Q: What does BEEF-vdW give for Hg2Be4SeTe5 (P3m1)?
A: The volume is 26.5 Å³/atom.

Task: estimate the DFT-HSE06 result for Hg3Zn5S6Te2 (P3m1) (uniaxial strain ε = +0.5% along [0001]).
Answer: volume 24.4 Å³/atom

Task: estimate the DFT-r2SCAN result for CsRbCa2As2 (P4mm).
Answer: volume 36.3 Å³/atom

Task: estimate the rigid-ion Morse (force field) result for bridgmanite (MgSiO3) (Pnma).
Answer: volume 8.7 Å³/atom
Experimentally, it has a volume of 8.12 Å³/atom (diffraction).

Q: What does MACE-MPA-0 (machine-learned potential) give for BaAgBi (P63/mmc) ((11-20) in-plane biaxial strain of +3%)?
A: The volume is 35.1 Å³/atom.
In the lab, unstrained BaAgBi (P63/mmc) shows a volume of 32.39 Å³/atom (diffraction).

Task: estimate the DFT (LDA) result for cubic perovskite AlBiO3 (Pm-3m).
Answer: volume 10.4 Å³/atom

Q: What does DFT-HSE06 give for Ta3Cr2Mo4 (P-3m1) (uniaxial strain ε = +0.75% along [1-100])?
A: The volume is 15.3 Å³/atom.

Task: estimate the r2SCAN+rVV10 result for MoCoGaC (P-6m2).
Answer: volume 11.7 Å³/atom

Task: estimate the DFT-r2SCAN result for GdCdAsO (P4/nmm) ((001) in-plane biaxial strain of -1.6%).
Answer: volume 19.0 Å³/atom

Q: What does DFT-PBEsol give for A15-type V3Ge (uniaxial strain ε = +1% along [110])?
A: The volume is 13.0 Å³/atom.
When unstrained V3Ge (Pm-3n) is measured, the volume is 13.69 Å³/atom (diffraction).

Q: What does DFT-r2SCAN give for Hg3Zn3Se4Te2 (P3m1) ((0001) in-plane biaxial strain of +1%)?
A: The volume is 28.3 Å³/atom.

Task: estimate the revTPSS result for spinel Si3N4 ((111) in-plane biaxial strain of +3%).
Answer: volume 8.8 Å³/atom
Experimentally, unstrained Si3N4 (P63/m) has a volume of 10.39 Å³/atom (150 K, diffraction).

Task: estimate the DFT-PBEsol result for Mn2CuCd (F-43m).
Answer: volume 14.2 Å³/atom

Q: What does DFT-r2SCAN give for Zn4O3S (I-42m)?
A: The volume is 13.4 Å³/atom.

Q: What does DFT-r2SCAN give for BaPbMnZn2As2O2 (I4mm)?
A: The volume is 18.7 Å³/atom.

Q: What does DFT-r2SCAN give for In2Cu2BiSb (P-4m2) (P = 1 GPa)?
A: The volume is 22.6 Å³/atom.

Q: What does CAM-B3LYP give for zinc-blende GaN (uniaxial strain ε = -0.8% along [110])?
A: The volume is 11.4 Å³/atom.
Experiment gives unstrained GaN (P63mc) a volume of 11.52 Å³/atom (diffraction).

Task: estimate the DFT-r2SCAN result for Ni8CuRhAl10 (I4/mmm) ((001) in-plane biaxial strain of +4.5%).
Answer: volume 12.5 Å³/atom

Task: estimate the DFT-r2SCAN result for NbTi4N5 (I4/mmm).
Answer: volume 9.8 Å³/atom

Q: What does DFT-r2SCAN give for Ga2Al4AsBi5 (P3m1)?
A: The volume is 30.5 Å³/atom.

Q: What does PET-OMAD-S+D3(BJ) (machine-learned potential) give for WMo2S2Te4 (P3m1) (+2% uniaxial strain along [11-20])?
A: The volume is 21.5 Å³/atom.

Q: What does SG4 give for Cr3Si-type V3Ni (uniaxial strain ε = -2% along [111])?
A: The volume is 12.2 Å³/atom.

Q: What does DFT-PBEsol give for AlBN2 (P-4m2) ((110) in-plane biaxial strain of -1.5%)?
A: The volume is 7.9 Å³/atom.

Task: estimate the DFT-PBEsol result for Zr2CoGe (P21/m) (+0.5% biaxial strain in the (010) plane).
Answer: volume 17.4 Å³/atom